First-principles data

YSc4N5 (space group C2/m), (100) facet, 9.3 Å film
functional: GGA-PBE
EA: 3.17 eV

rock-salt PbSe (space group Fm-3m), Sn substituting for Pb, 1 in 16
functional: GGA-PBEsol
unit-cell edge length a: 6.095 Å
avg. dopant–NN distance (6 neighbors): 3.001 Å
volume change per atom: -0.667 %

sodium tantalate (space group R-3)
functional: HSE06@PBE
calculated electronic band gap: 6.59 eV
observed: NaTaO3 (orthorhombic, Pnma): band gap = 4.1 eV (direct)

Ca3LaSn2 (space group P-3m1)
functional: r2SCAN meta-GGA
DOS within ~0.4 eV of EF: 0.497 states/eV per atom

Ga3P2As (space group P3m1), gallium-site aluminum (next to 4 P), 1 in 12
functional: GGA-PBE
remark: doubtful
substitution energy: -0.43 eV

AgPd2AuSn2 (space group P-3m1), (10-10) facet, 16.1 Å film
functional: r2SCAN meta-GGA
remark: doubtful: the cells may differ in a second way, such as a distortion that only some of them made, so their differences needn't come from the stated change
DOS within ~0.2 eV of EF: 0.325 states/eV per atom

Sb2STe2 (space group P1), antimony-site tin (site 4 of 6), 1 in 12
functional: PBE+D3(BJ)
remark: doubtful
substitution energy: -0.32 eV

Ga2CO (space group R3m), F substituting for O, 1 in 7
functional: r2SCAN+rVV10
substitution energy: 0.93 eV

ordered InP0.2As0.8 (space group R3m), (11-20) facet, 8.6 Å film
functional: GGA-PBEsol
γ_surf: 0.55 J m-2

ordered InP0.6As0.4 (space group R3m), (11-20) facet, 8.4 Å film
functional: PBEsol+D3(BJ)
E_vac − E_VBM: 5.07 eV

Co2Cu (space group P2/m)
functional: GGA-PBEsol
unit-cell edge length a: 4.324 Å
lattice constant b: 2.454 Å
c: 6.062 Å
β (conventional cell): 91.39 degrees

ScTaMo4 (space group F-43m), tantalum-site titanium, 1 in 4
functional: GGA-PBE
DOS within ~0.4 eV of EF: 0.636 states/eV per atom

NbWO4 (space group Cmmm)
functional: RPBE
DOS within ~0.2 eV of EF: 0.501 states/eV per atom

ordered Ga0.75In0.25Sb (space group Cm), indium-site magnesium, 1 in 4
functional: GGA-PBE
unit-cell edge length a: 16.62 Å
lattice constant b: 4.403 Å
c: 7.751 Å
avg. dopant–NN distance (4 neighbors): 2.772 Å
volume change per atom: -0.602 %

D022 niobium trialuminide
functional: DFT-LDA
unit-cell edge length a: 3.797 Å
c: 8.520 Å
observed: a = 3.845, c = 8.601 Å (diffraction)

Al3Ni2 (space group R-3m), nickel-site copper, 25% Cu
functional: GGA-PBEsol
DOS within ~0.4 eV of EF: 0.593 states/eV per atom